Simulation summary

- AgCl₆FrKSc [F-43m]: HSE06 calculated smallest direct gap 5.053 eV, median energy of the optical transitions 10.62 eV
- CsIO₃ [R3m], -2.4% biaxial strain parallel to (0001): BLYP calculated smallest direct gap 2.476 eV [observed: unstrained CsIO3 (R3m): band gap 4.2 eV (powder)]
- Rb4TeSSe4 [Cm], +0.8% biaxial strain in the (100) plane: HSE06 calculated smallest direct gap 1.803 eV
- Ca5Bi2O2 [P4/mmm], +3.6% biaxial strain in the (001) plane: evGW0@r2SCAN calculated smallest direct gap 2.398 eV, median energy of the optical transitions 5.311 eV
- Al₄InP₄Sb [Imm2]: HSE06 calculated smallest direct gap 1.128 eV
- Al5InP2As4 [P3m1]: evGW@r2SCAN calculated smallest direct gap 2.215 eV
- AlIn₆PSb₆ [Imm2], fixed Ga₆AlPSb₆ cell: HSE06 calculated smallest direct gap 0.504 eV
- Cd₃Mg₂S₂Te₃ [R3m]: HSE06 calculated smallest direct gap 1.325 eV